- Hf2SiGeO8 [P-1]: MACE-MPA-0+D3(BJ) (machine-learned potential) shear modulus (Hill average) 115.3 GPa, Young's modulus (Hill average) 293.4 GPa, highest zone-centre vibration of the computed cell 818.9 cm⁻¹, energy of mixing from Hf3GeO8 and Si3GeO8 in the C2/m structure 55.71 meV/atom, Poisson's ratio (Hill average) 0.273, longitudinal speed of sound in a polycrystal 6.879 km/s
- Bi2Sb2SeTe5, sheet: DFT-PBE ionization energy 5.15 eV
- pyrite copper disulfide: PBE+D3(BJ) density of states within about 0.4 eV of the Fermi level 0.486 states/eV per atom
- Co3Nb (10-10) [P63/mmc], 9.0-Å-thick slab: DFT-PBEsol work function 4.34 eV
- epsilon-iron monosilicide [P213]: DFT-PBEsol (remark: doubtful: it includes the strain energy of another functional's geometry) energy of formation -0.64 eV/atom; vs lab value: formation enthalpy -78.6 kJ/mol (298 K, calorimetry by Jounel et al.)
- AlGa2N2P [P3m1], cadmium-on-aluminum substitution (3-fold site), 1-in-6 replacement: DFT-PBEsol lattice constant a 3.361 Å, lattice constant c 17.00 Å, mean distance from the doped site to its 3 nearest neighbours 2.298 Å, change in volume per atom 1.393 %
- AlCuTi2 [Pmmm], neutral missing copper atom, 32-atom supercell, elemental reference states: DFT-PBEsol defect formation energy 2.15 eV
- zinc-blende CdS [F-43m]: DFT (r2SCAN) volume 25.5 Å³/atom; vs lab value: volume 24.81 Å³/atom (diffraction)
- ordered In0.25Al0.125Ga0.625 [Fmmm]: DFT-PBE density of states within about 0.4 eV of the Fermi level 0.417 states/eV per atom, energy of mixing from InAl3 and InGa3 in the Pmmm structure 6.441 meV/atom
- cubic calcium fluoride, neutral missing fluorine atom, fluorine-rich, 24 atoms/cell: SevenNet-0 (machine-learned potential) defect formation energy 6.87 eV
- C16 NiZr2 (1 0 1), 4.1-Å-thick slab: DFT (r2SCAN) calculated band gap 0.00 eV; vs lab value: bulk NiZr2 (I4/mcm): band gap 0 eV (a metal, no gap)
- CaHfTe3 [Pnma]: DFT-PBE volume 31.1 Å³/atom